Calculated properties

| compound | space group | system | functional | remark | volume [Å^3/atom] | measured |
|---|---|---|---|---|---|---|
| HgO2 | Pa-3 | - | r2SCAN meta-GGA | - | 13.8 | HgO2 (Pbca): volume = 14.62 Å³/atom (diffraction) |
| InBiS | C2/m | - | rVV10 | - | 30.6 | - |
| HgPb$_{2}$Sn$_{3}$Te$_{6}$ | C2/m | - | PET-OMat-S (machine-learned potential) | - | 33.2 | - |
| CaCdZnO3 | P21/m | - | HSE06 hybrid DFT | - | 12.2 | - |
| IrRhZnAl | F-43m | -2.4% biaxial strain in the (110) plane | HSEsol+SOC | - | 12.6 | - |
| fluorite-type MgF2 | Fm-3m | - | optB88-vdW | - | 10.3 | MgF2 (P42/mnm): volume = 10.87 Å³/atom (diffraction) |
| chalcopyrite CuBSe$_{2}$ | - | -1.5% (100) biaxial strain | DFT-LDA | - | 16.0 | - |
| B$_{4}$PAs$_{2}$Sb | R3m | +1% (11$\bar{2}$0) biaxial strain | DFT (PBEsol) | - | 14.3 | - |
| Ti3VSi2 | Cmmm | - | SevenNet-l3i5 (machine-learned potential) | doubtful: it relaxed to a cell whose proportions differ from the given one's by over 8% | 14.7 | - |
| SrCaO$_{2}$ | R$\bar{3}$m | - | rigid-ion Morse (force field) | - | 15.2 | - |
| PtSnS$_{2}$Se$_{2}$ | Pm | pressure: 6 GPa | rVV10 | - | 20.4 | - |
| C$_{6}$N$_{4}$ | P2$_{1}$/c | pressure: 2 GPa | PET-OMat-S+D3(BJ) (machine-learned potential) | - | 13.3 | - |
| LuAlB$_{2}$O$_{6}$ | R$\bar{3}$ | - | MACE-MPA-0 (machine-learned potential) | - | 9.5 | - |
| YScAu | I4mm | - | HSEsol | - | 23.9 | - |
| B$_{2}$NP | P$\bar{4}$m2 | pressure: 8 GPa | r2SCAN meta-GGA | - | 8.4 | - |
| MoSi | Cmcm | - | mBEEF | - | 13.8 | - |
| Ti$_{2}$AlCu | P4/mmm | - | EAM (force field) | doubtful: it relaxed to a cell whose proportions differ from the given one's by over 8% | 16.1 | - |
| NaIrSSe | R3m | - | DFT-LDA | - | 18.6 | - |
| SrB$_{2}$Te$_{4}$ | Cccm | - | revPBE0 | - | 29.6 | - |
| LuScZnIn | I4/mmm | - | HISS+SOC | - | 21.7 | - |
| SrY$_{2}$Te$_{4}$ | P2/m | - | HSE06 hybrid DFT | - | 37.0 | - |
| YCuSn | P4/nmm | - | DFT (PBEsol) | - | 21.3 | - |
| W$_{2}$AlC | P6$_{3}$/mmc | -0.75% (10$\bar{1}$0) biaxial strain | PET-MAD-S 1.6 (machine-learned potential) | - | 13.1 | - |
| Ca2Pd3Au | R-3m | - | r2SCAN+rVV10 | - | 19.1 | - |
| SrMg$_{2}$H$_{6}$ | P4/mmm | pressure: 4 GPa | N12 | - | 11.3 | - |
| Ta$_{2}$WSiC$_{4}$ | P3m1 | - | r2SCAN meta-GGA | - | 12.8 | - |
| TaHfMoRh | P4mm | - | optB88-vdW | - | 17.1 | - |
| NiGa$_{2}$Al$_{6}$ | P$\bar{6}$2m | - | PET-OMat-S (machine-learned potential) | - | 16.2 | - |
| InGaSSe2 | R3m | - | rVV10 | - | 25.6 | - |
| Pt2CuSi | P4/mmm | - | vdW-DF3-opt1 | - | 13.7 | - |
| KCaAs | P4/nmm | - | DFT (PBEsol) | - | 32.5 | - |
| AlAs | P4$_{2}$/mnm | - | GFN1-xTB (tight binding) | - | 23.0 | AlAs (F-43m): volume = 22.67 Å³/atom (diffraction) |